At the HSE06 hybrid DFT level, Zn₂GeO₄ in I4̄2d, #122 shows a computed smallest direct gap of 3.892 eV. In experiments on Zn2GeO4 (R-3), the band gap is 4.4 eV (powder, diffuse reflectance).

At the HSE06 hybrid DFT level, Mg₃ZnS₂Te₂ in C2, #5 shows a computed VBM–CBM gap of 3.1 eV.

At the HSE06 hybrid DFT level, Cr2MoSi in Ama2 shows a V/N of 12 Å^3/atom.

At the vdW-DF2 level, ordered Mo₀.₅W₀.₅Pt₅ in C2/m, #12 shows a computed VBM–CBM gap of 0.0 eV.

According to DFT-LDA, rhombohedral Bi₂Te₃ in R3̄m, #166 (ε_[11̄00] = -3.6%, uniaxial) (remark: without LO-TO splitting) has an ω_max(Γ) of 144 1/cm. In the lab, unstrained Bi2Te3 (rhombohedral tetradymite-type, R-3m) shows a highest zone-centre phonon of 138.7 cm⁻¹ (single crystal, 15 K, polarized Raman).

At the HSE06 hybrid DFT level, SnGe4C in I-4m2 shows a wavenumber of the lowest-lying optical phonon at the Brillouin zone centre (negative if imaginary) of 58.71 1/cm.

At the HSE12s level, AlBAs₂ in P4̄m2, #115 (biaxial ε∥ = -3%, (100) plane) shows a computed VBM–CBM gap of 0.7 eV.

According to MACE-MPA-0 (machine-learned potential), hcp Ru (ε_[0001] = +3%, uniaxial) has a V/N of 14 Å^3/atom. Measurements on unstrained Ru (P63/mmc) find a volume of 13.55 Å³/atom (diffraction).

According to MS2, LiZrRhSi in F4̄3m, #216 has an orientationally averaged effective hole mass (harmonic average) of 0.938 m₀.

At the optB86b-vdW level, Sr₂Ca₄TeS₅ in C2, #5 (remark: doubtful: it includes the strain energy of another functional's geometry) shows an E_f of -2.2 eV per atom.

At the DFT (PBEsol) level, Fe₆Ga₃Al₂V in Immm, #71 shows a mixing energy relative to Fe₂GaAl and Fe₂GaV in the Fm3̄m structure of 2.872 meV per atom, a polycrystalline Poisson's ratio ν (Hill average) of 0.278, a polycrystalline longitudinal elastic wave velocity vl of 6.728 km s⁻¹, a polycrystalline shear wave velocity of 3.729 km s⁻¹ and a θD from elastic constants of 549.0 K.

According to r2SCAN meta-GGA, SbScF₆ in R3̄, #148 has a wavenumber of the lowest-lying optical phonon at the Brillouin zone centre (negative if imaginary) of 67.13 1/cm.